First-principles data

Crystal	Space group	Case	lab value	Theory	V/N [Å3/atom]
SnSe	Pm3̄m, #221	-	SnSe (Fm-3m): volume 27.27 Å³/atom (diffraction)	WC	23.4
Cd3SbI3	Pm	-	-	DFT (PBEsol)	40.2
Ti₃Cu₇	C2/m, #12	-	-	DFT (PBEsol)	12.9
Ti₂ZrMoC₄	C2/m, #12	-	-	HSE06 hybrid DFT	10.6
Ba₄YBiO₈	Cmmm, #65	-	-	r2SCAN meta-GGA	17.8
Hf₃Pd₄Si₄	Immm, #71	-	-	SevenNet-l3i5 (machine-learned potential)	16.2
C₂₂H₁₅Cl₂O₆P	P1, #1	-	volume 11.67 Å³/atom (293 K, diffraction)	rVV10	11.2
ZnTe	P6₃/mmc, #194	at 6 GPa	ZnTe (F-43m) at ambient pressure: volume 28.08 Å³/atom (diffraction)	HSE06 hybrid DFT	26.0
MgHfSi₂O₇	C2, #5	-	-	r2SCAN meta-GGA	11.4
Ti₂TaW₆	C2/m, #12	-	-	r2SCAN meta-GGA	16.1
TaN	P6̄2m, #189	+3% uniaxial strain along [1-100]	unstrained TaN (P-62m): volume 11.34 Å³/atom (diffraction)	r2SCAN meta-GGA	11.6
CsAgC₂	P4₂/mmc, #131	-	-	PET-MAD-S 1.6 (machine-learned potential)	30.5